DFT results

Cd2Mg2S3Te in Pmmm, at 2 GPa by CHGNet 0.3.0 (machine-learned potential) → atomic volume 21 Å³/atom
FeZnSSe in Cm by MACE-MPA-0 (machine-learned potential) (remark: doubtful) → atomic volume 21 Å³/atom
V4AlTe8 in F-43m by SevenNet-0 (machine-learned potential) → atomic volume 27 Å³/atom
CdI2-type hafnium disulfide by rev-vdW-DF2 → atomic volume 22 Å³/atom
Cd2ZnS2Se in P3m1 by Stillinger-Weber (force field) → atomic volume 24 Å³/atom
Bi4AsO4I in C2/m, +0.75% uniaxial strain along [001] by r2SCAN meta-GGA → atomic volume 20 Å³/atom
lithium hexafluorostannate (Li2SnF6) in P-31m, -0.5% uniaxial strain along [11-20] by PW91 → atomic volume 12 Å³/atom
IrCo2 in P-3m1 by GGA-PBEsol (remark: not the ground state) → atomic volume 12 Å³/atom
Ca2SrP2O8 in R-3m, +3.6% uniaxial strain along [0001] by GGA-PBEsol → atomic volume 12 Å³/atom
Na2ZnHfO4 in C2/m by GGA-PBEsol → atomic volume 12 Å³/atom
cubic potassium hexabromotellurate by MACE-MPA-0 (machine-learned potential) → atomic volume 37 Å³/atom [lab value: volume = 34.47 Å³/atom (diffraction)]
gallium antimonide-I by PET-OMat-S+D3(BJ) (machine-learned potential) → atomic volume 29 Å³/atom
ordered InAl0.5Ga0.5O3 in R3, +0.8% biaxial strain in the (0001) plane by PET-OMAD-S+D3(BJ) (machine-learned potential) → atomic volume 11 Å³/atom
ordered Sn0.5Ge0.25Si0.25 in Pmm2, +0.5% biaxial strain in the (001) plane by r2SCAN+D3(BJ) → atomic volume 28 Å³/atom
YSc2GaN4 in R3m by GGA-PBE → atomic volume 12 Å³/atom
CoPt2NiAl4 in Amm2, +1.5% biaxial strain in the (001) plane by PET-OMat-S (machine-learned potential) → atomic volume 14 Å³/atom